First-principles data

monoclinic Ca2LaNbO6 in C2/m by r2SCAN (remark: without LO-TO splitting) -> top zone-centre optical mode 754 cm-1
tetragonal YGe2 in I4/mmm by HSE06 (remark: without LO-TO splitting) -> top zone-centre optical mode 298 cm-1
Heusler ScCu2In in Fm-3m by HSE06 (remark: without LO-TO splitting) -> top zone-centre optical mode 233 cm-1
cubic GeO2 (germania) in Pa-3 by r2SCAN (remark: without LO-TO splitting) -> top zone-centre optical mode 716 cm-1 [experiment: GeO2 (rutile-type, P42/mnm): highest zone-centre phonon = 873 cm⁻¹ (300 K, micro-Raman spectroscopy)]
LiRh2NiC in P4/mmm, on the lattice of MgRh2NiC by MACE-MPA-0 (machine-learned potential) (remark: without LO-TO splitting) -> top zone-centre optical mode 467 cm-1
MgCl2 in I-42d by r2SCAN (remark: doubtful: it relaxed to a cell whose proportions differ from the given one's by over 8%; without LO-TO splitting) -> top zone-centre optical mode 356 cm-1
monoclinic GeTiO4 in Cc, +2% equibiaxial strain in (100), other strain components zero by HSE12 (remark: without LO-TO splitting) -> top zone-centre optical mode 1075 cm-1
CaBi2SnO6 in R3 by PBEsol (remark: without LO-TO splitting) -> top zone-centre optical mode 593 cm-1
tetragonal BaNi2Sn2O7 in I4/mmm by rigid-ion Morse (force field) (remark: not the ground state; without LO-TO splitting) -> top zone-centre optical mode 720 cm-1
monoclinic AgHg2ScSe3S in Cm, with the lattice vectors of AgHg2GaSe3S by r2SCAN (remark: without LO-TO splitting) -> top zone-centre optical mode 355 cm-1
Ti2CoAl3 in R-3m, at 4 GPa by EAM (force field) (remark: doubtful: it relaxed to a cell whose proportions differ from the given one's by over 8%; without LO-TO splitting) -> top zone-centre optical mode 462 cm-1
orthorhombic AlOCl (aluminium oxychloride) in Pmmn by r²SCAN+D3(BJ) (remark: without LO-TO splitting) -> top zone-centre optical mode 828 cm-1
orthorhombic Mo2TiSi3 in Amm2, +1.5% axial strain in the [010] direction by PBEsol (remark: without LO-TO splitting) -> top zone-centre optical mode 396 cm-1
orthorhombic YNi4Si in Cmmm by PBEsol (remark: without LO-TO splitting) -> top zone-centre optical mode 388 cm-1
monoclinic Al6AsPS4 in C2/m, with the lattice vectors of Sc6AsPS4 by r2SCAN (remark: without LO-TO splitting) -> top zone-centre optical mode 338 cm-1
BeAg2GeS4 in I-42m, on the lattice of BeAg2SnS4 by LDA (remark: without LO-TO splitting) -> top zone-centre optical mode 506 cm-1
tetragonal NbIrAl2 in P4/mmm by PET-OMAD-S (machine-learned potential) (remark: without LO-TO splitting) -> top zone-centre optical mode 391 cm-1
trigonal TiMo3S6Te2 in P3m1, with the lattice vectors of ZrMo3S6Te2 by rVV10 (remark: without LO-TO splitting) -> top zone-centre optical mode 404 cm-1
Cd5SSe2Te2 in R3m by Stillinger-Weber (force field) (remark: without LO-TO splitting) -> top zone-centre optical mode 345 cm-1
Sc2CF2 in R-3m, +2.25% biaxial strain in the (0001) plane by HSE06+D3 (remark: without LO-TO splitting) -> top zone-centre optical mode 667 cm-1
3R-MoS2 in R3m, at 4 GPa by rev-vdW-DF2 (remark: without LO-TO splitting) -> top zone-centre optical mode 464 cm-1 [experiment: MoS2 (P63/mmc) at ambient pressure: highest zone-centre phonon = 470 cm⁻¹ (300 K, infrared reflectivity)]
TiMn2Ga in Fm-3m, -2.4% biaxial strain in the (001) plane by PBEsol (remark: without LO-TO splitting) -> top zone-centre optical mode 305 cm-1
K2NaCaF6 in Fm-3m, at 6 GPa by r2SCAN (remark: without LO-TO splitting) -> top zone-centre optical mode 531 cm-1
orthorhombic Nb (niobium) in Fddd, +1.5% equibiaxial strain in (010), other strain components zero by PBEsol (remark: without LO-TO splitting) -> top zone-centre optical mode 213 cm-1